At the rev-vdW-DF2 level, IrSF (P3m1, trigonal) shows a computed minimum direct band gap of 1.898 eV. According to PBEsol, LaAsO3 (R3m, rhombohedral) has an incompressibility of 52 GPa. According to PBEsol, BAl3SbAs3 (P3m1, trigonal) has a V/N of 22.1 Å³/atom. According to PBEsol, Cs3RbI4 (Im-3m, cubic) has a density ρ of 4.581 g/cm^3, a ⟨dNN⟩ of 3.879 Å, a lattice parameter a of 8.959 Å and an average nearest-neighbor distance at the 8-coordinate I site of 3.879 Å. At the HSE06 level, TiCr2Co9 (P4/mmm, tetragonal) shows a density of states within about 0.4 eV of the Fermi energy of 0.560 states/eV per atom. At the SCAN level, Al4Sb3Se (Cmmm, orthorhombic) (with the lattice vectors of Sc4Sb3Se) shows a density of states within about 0.2 eV of the Fermi energy of 0.447 states/eV per atom. At the r²SCAN+D3(BJ) level, tetragonal bismuthyl bromide (P4/nmm, tetragonal) (biaxially strained by -3% in the (001) plane) shows a strong optical absorption onset E_onset at 10 μm⁻¹ of 4.021 eV, a R at 589 nm of 19.97 %, a n(589 nm) of 2.616, an optical constant k at λ = 589 nm of 0.000, a n(193 nm) of 2.214 and an optical constant k at λ = 193 nm of 2.222. Experiment gives BiOBr (layered BiOBr, P4/nmm) a refractive index of 2.2 (nanostructure, at 1550 nm, in the basal plane, spectral ellipsometry). According to WC, Pb3Au2Zn2P4 (P-3m1, trigonal) (+3.6% shear deformation between [11-20] and [0001]) has a density of states within about 0.4 eV of the Fermi energy of 0.199 states/eV per atom. At the revTPSS level, TaWMo2C4 (P3m1, trigonal) (biaxially strained by +1% in the (0001) plane) shows a density of states within about 0.2 eV of the Fermi energy of 0.348 states/eV per atom. At the PBEsol level, CsAuS2O8 (P-1) shows a V/N of 16.4 Å³/atom. Experiment gives CsAuS2O8 (P21/c) a volume of 16.11 Å³/atom (diffraction). At the revM11 level, Rb2BaZn2S4 (C2/m, monoclinic) shows a computed VBM–CBM gap of 7.50 eV. According to PET-OMat-S (machine-learned potential), Cd2SSe (I41/amd, tetragonal) has a ΔEf of -0.49 eV per atom. According to r²SCAN+D3(BJ), Cu2ZnCdGa2S6 (P1, triclinic) (biaxially strained by -2.4% in the (001) plane) has a V/N of 18.9 Å³/atom. According to r²SCAN+D3(BJ), IrCuAl2 (Cmme, orthorhombic) (uniaxial strain ε = -1.6% along [010]) has a V/N of 13.0 Å³/atom. According to rVV10, C2H18CdN2O12S2 (P-1, triclinic) (at a pressure of 0.5 GPa) has an electron effective mass m* of 0.81 m_e. At the r2SCAN level, MnFe6 (C2/m) (remark: not the ground state) shows a net magnetic moment μ of 2.54 μ_B/atom.